crystal  space group  case  functional  mean atomic volume [Å^3/atom]  observed
Ga4B3Sb7  R3m, #160  -  PET-OMat-S (machine-learned potential)  25  -
TaGaO4  I4_1/amd, #141  -  r2SCAN  11  -
spinel Cr2FeS4  -  -  MACE-MPA-0 (machine-learned potential)  17  volume 17.83 Å³/atom (diffraction)
Cd2Ge2S3Te  Pmmm  -  LDA  21  -
Al3Ga3P5As  P3m1, #156  -  MACE-MPA-0 (machine-learned potential)  21  -
AlGaTa2  Cmmm, #65  -  LDA  16  -
Pb2HgSe3  P-3m1  at 6 GPa  PBE  25  -
TaInSn2O6  P4/mmm, #123  -  PBE  14  -
Be3CaO8  R-3, #148  -  SevenNet-l3i5 (machine-learned potential)  7  -
antifluorite PbMg2  -  at 3 GPa  EAM (force field)  28  PbMg2 (Fm-3m) at ambient pressure: volume 26.38 Å³/atom (293 K, diffraction)
Ag2I3  R-3c  -  GFN1-xTB (tight binding)  32  -
Zr2PbSrO6  Pmm2, #25  +0.5% uniaxial strain along [010]  SevenNet-l3i5 (machine-learned potential)  15  -
GeSiN2O  P1, #1  P1 order with 62% unlike pairs  PBE  13  -
GeZrN2  R-3m, #166  -  PBE  13  -
HfZrTa2S8  P2/m  -  PBE+D3(BJ)  20  -
FeMnB2O6  P-1, #2  -  PBE+U  9  -